DFT results

AuGeAs in P3m1; r2SCAN+rVV10; volume 18.9 Å³ per atom
La₄N₂O₃ in C2/m; PET-OMat-S+D3(BJ) (machine-learned potential); lowest optical phonon at the zone centre (negative if imaginary) 65.62 cm⁻¹; mean lattice thermal conductivity at 300 K 2.665 W/(m K); mean lattice thermal conductivity at 300 K with a single isotope of each element 2.666 W/(m K)
ZnNaCsS₂ in C2/c; DFT-r2SCAN; volume 26.3 Å³ per atom
ThCr2Si2-type Ni₂LaAs₂, ε_biax = -1.5% in the (001) plane; DFT-HSE06; theoretical band gap 0.00 eV
As₂Se₃ in P3̄m1, ε_biax = +1.6% in the (0001) plane; HSE06+D3; lattice constant a 3.795 Å; lattice constant c 9.495 Å; density 5.422 g/cm³; mean distance to the nearest neighbour 2.648 Å; shortest distance from Se to its first shell of neighbours 2.612 Å; longest distance from Se to its first shell of neighbours 2.789 Å [lab value: unstrained As2Se3 (amorphous): density 4.62 g/cm³ (bulk glass)]
Sr₄GeSe₅ in I4; HSEsol; theoretical band gap 2.88 eV
AlCu₂Pt in F4̄3m; rSCAN (remark: doubtful: it includes the strain energy of another functional's geometry); formation energy -0.47 eV per atom
trigonal BaSi₂ in P3̄m1, ε_biax = -1.5% in the (101̄0) plane; r2SCAN+rVV10+SOC; volume 24.7 Å³ per atom [lab value: unstrained BaSi2 (P-3m1): volume 25.20 Å³/atom (diffraction)]
Hf₃SrBa₂O₉ in P3̄m1; DFT-PBEsol (remark: doubtful); hole mass (harmonic mean over directions) 1.247 m_e
Cd₃SnTe₄ in I4̄2m; DFT-PBEsol; mean electron effective mass 0.24 electron masses
CuZr₂P in Amm2; r2SCAN+rVV10; formation energy -0.96 eV per atom
MgMnPt4Au2N2 in I4/mmm; DFT-r2SCAN (remark: not the ground state); density 15.01 g/cm³; mean distance to the nearest neighbour 2.205 Å; lattice constant a 5.942 Å; lattice constant c 8.028 Å; mean distance from the Pt site to its 2 nearest neighbours 2.103 Å
Rh₁₀ScZr in C2/m, uniaxially strained by -1.5% along [100]; DFT-HSE06; volume 14.4 Å³ per atom
Ag₃PS₄ in P4̄3m; DFT (LDA) (remark: without LO-TO splitting); highest zone-center phonon frequency 463 cm⁻¹
SnCd₂S₂Te in P3m1; DFT-PBEsol (remark: without LO-TO splitting); highest zone-center phonon frequency 267 cm⁻¹
NbHfC in P3m1; PET-MAD-S 1.6 (machine-learned potential); lowest optical phonon at the zone centre (negative if imaginary) 139.1 cm⁻¹